DFT results

- MnPtSb6 (C2/m): r2SCAN+rVV10 largest local spin moment inside an integration sphere 3.20 Bohr magnetons, average spin splitting within 1 eV below the valence band maximum 0.139 eV, mean spin splitting ⟨ΔEs⟩ of the empty bands (lowest 1 eV) 0.090 eV, maximal spin polarization P of the charge current 5 %, altermagnetic stabilisation energy, min E_other − min EAM 49 meV per magnetic atom
- RbTl2Al3F12 (R-3m): r2SCAN meta-GGA Vzz(Al) -2.66 ×10²¹ V/m², aluminum electric field gradient (EFG) asymmetry parameter 0.16, Al NQCC (absolute value) 9.41 MHz, highest nuclear quadrupole resonance frequency of aluminum 2.81 MHz
- Rb2Co3F8 (C2/m): HSE06 hybrid DFT calculated E_gap 4.78 eV
- Cs3SnPSe7 (P-1): r2SCAN+rVV10 electron effective mass for density of states calculations 1.8 m_0, effective density of states in the conduction band at 300 K 5.9e+19 cm⁻³, CB1–CB2 separation 0.10 eV, effective mass of a hole (m*h) 18 m_0, density of states effective mass of holes 9.9 m_0, effective density of states in the valence band at 300 K 7.8e+20 cm⁻³
- Pu4C2Br5 (C2/m): r2SCAN+rVV10 distance between nearest carbon atoms 1.42 Å, minimum plutonium–carbon bond distance d_min 2.26 Å, minimum plutonium–bromine bond distance d_min 2.93 Å
- AgTi(SO4)2 (C2/m): r2SCAN+U mean Ag Bader volume 20.1 Å³, mean Ti Bader volume 8.2 Å³, mean S Bader volume 3.5 Å³, mean O Bader volume 15.0 Å³
- Y3GaO6 (Cmc2_1): HSE06 hybrid DFT calculated E_gap 5.45 eV; vs measured: band gap 5.49 eV (powder, UV-visible absorption)
- CuAl (Cm): r2SCAN meta-GGA CIELAB lightness L* 87, redness (a*) -1, CIELAB b* (+ yellow, − blue) -1, CIELAB chroma C* 1
- C14H14IN3O3S (P-1): r2SCAN+rVV10 shifted to the HSE06 gap refractive index n (λ → ∞) 1.83, high-frequency dielectric constant ε∞ 3.35, real refractive index (589 nm) 1.89, long-wavelength Δn 0.388, birefringence at a wavelength of 589 nm 0.451, Abbe no. 20
- K2PtAs2Se6 (P-3): r2SCAN with spin–orbit coupling valence-band spin splitting Δv 0.00 meV, linear-in-k valence-band spin-splitting parameter 0.00 eV Å, conduction-band spin splitting Δc 0.00 meV, spin-splitting coefficient αCB 0.00 eV Å
- Mg2Pt5Sb (Pbam): r2SCAN meta-GGA Vzz(Mg) -0.78 ×10²¹ V/m², magnesium electric field gradient (EFG) asymmetry parameter 0.99, Mg NQCC (absolute value) 3.75 MHz, highest nuclear quadrupole resonance frequency of magnesium 0.992 MHz, Vzz(Sb) 7.73 ×10²¹ V/m², antimony electric field gradient (EFG) asymmetry parameter 0.15
- Y3AlSe2 (Immm): r2SCAN+rVV10 average interband ε₂ between 800 and 2500 nm 21
- CaSnGeO5 (C2/c): r2SCAN meta-GGA (remark: elastically unstable) second-order elastic constant C11 166 GPa, second-order elastic constant C12 73.7 GPa, second-order elastic constant C13 59.4 GPa, second-order elastic constant C22 276 GPa, second-order elastic constant C23 84.0 GPa, second-order elastic constant C33 200 GPa
- La2CoRu2 (Immm): r2SCAN with spin–orbit coupling magnetocrystalline anisotropy energy per unit volume 1.05 MJ/m³, magnetocrystalline energy 0.69 meV per magnetic atom, μ₀H_K 8.4 T, magnetic hardness parameter κ 3.66, BH_max limit 20 kJ/m³, spin magnetization 0.31 T
- Li3ErSc2Se6 (C2/m): r2SCAN meta-GGA b-axis hole mass mh,b 0.68 m_0, hole eff. mass (2° from a) 0.70 m_0, hole effective mass mh* at 2° from the (001) normal 1.0 m_0
- Cu2PdSi (I-4m2): r2SCAN meta-GGA reflectance at 450 nm 46 %, reflectance at 550 nm 51 %, reflectance at 633 nm 55 %, reflectance at 650 nm 57 %
- Sc2MnFe3 (P6_3/mmc): r2SCAN meta-GGA reflectance at 450 nm 54 %, reflectance at 550 nm 54 %, reflectance at 633 nm 56 %, reflectance at 650 nm 57 %
- CaCdSi2O6 (P-1): r2SCAN with spin–orbit coupling valence-band spin splitting Δv 0.00 meV, linear-in-k valence-band spin-splitting parameter 0.00 eV Å, conduction-band spin splitting Δc 0.00 meV, spin-splitting coefficient αCB 0.00 eV Å
- NbHTeS (R3m): r2SCAN with spin–orbit coupling valence-band spin splitting Δv 190 meV, conduction-band spin splitting Δc 20 meV
- Ba3Ga2SnO8 (P-3m1): r2SCAN meta-GGA second-order elastic constant C11 192 GPa, second-order elastic constant C12 63.6 GPa, second-order elastic constant C13 50.0 GPa, second-order elastic constant C33 240 GPa, second-order elastic constant C44 39.1 GPa, second-order elastic constant C14 -5.2 GPa
- ScPtGa5 (P4/mmm): r2SCAN meta-GGA interband contribution to ε2 at 3 eV 16, interband contribution to ε2 at 5 eV 9.6
- VRhGe (Pnma): r2SCAN meta-GGA Vzz(Ge) 6.38 ×10²¹ V/m², germanium electric field gradient (EFG) asymmetry parameter 0.06, Ge NQCC (absolute value) 30.3 MHz, highest nuclear quadrupole resonance frequency of germanium 5.04 MHz
- Y4ZnSb (F-43m): r2SCAN meta-GGA Sb NQCC (absolute value) 163 MHz, highest nuclear quadrupole resonance frequency of antimony 48.8 MHz
- HfTiSi2 (Pmn21): r2SCAN meta-GGA mean Hf Bader volume 14.4 Å³, mean Ti Bader volume 10.8 Å³, mean Si Bader volume 19.1 Å³
- Ba2MgPt4Zn3 (P-4m2): r2SCAN meta-GGA interband contribution to ε2 at 0.5 eV 49, interband contribution to ε2 at 0.75 eV 44, interband contribution to ε2 at 1 eV 37, interband contribution to ε2 at 1.25 eV 29, interband contribution to ε2 at 1.5 eV 22, interband contribution to ε2 at 2 eV 15
- C8H7Cl2N3S (P-1): r2SCAN+rVV10 shear modulus μ 4.2 GPa, elastic modulus 11.4 GPa, Poisson ratio 0.34, D_calc 1.65 g/cc, bulk modulus B 11.1 GPa, A^U 10
- Tl2ZnGeCl6 (R-3): r2SCAN+rVV10 Tl 6s orbital occupancy per atom 2.0, thallium 6s band centre (filled states only, valence band top at zero) -3.74 eV, Tl 6p orbital occupancy per atom 0.7, Zn 3d orbital occupancy per atom 10, zinc 3d band centre (filled states only, valence band top at zero) -6.32 eV, Ge 4s orbital occupancy per atom 1.9
- Cs2SrCl4 (Pbam): r2SCAN+rVV10 mean Cs Bader volume 37.7 Å³, mean Sr Bader volume 19.3 Å³, mean Cl Bader volume 37.4 Å³
- CaAgF4 (I4/mcm): HSE06 hybrid DFT calculated E_gap 3.20 eV
- Mn5Ru3 (Cmmm): r2SCAN meta-GGA average interband ε₂ between 800 and 2500 nm 50
- Fr2NaI (P4/mmm): r2SCAN+rVV10 interband contribution to ε2 at 3 eV 0.39, interband contribution to ε2 at 5 eV 1.2
- RuRh2Pt (R-3m): r2SCAN meta-GGA plasma energy 8.02 eV, Fermi velocity vF (rms) 6.12 ×10⁵ m/s, resistivity–mean free path product (ρλ) 4.89 ×10⁻¹⁶ Ω m², minimum plasma frequency 5.99 eV, maximum Drude plasma frequency 8.86 eV, ρ0λ along the best axis 3.95 ×10⁻¹⁶ Ω m²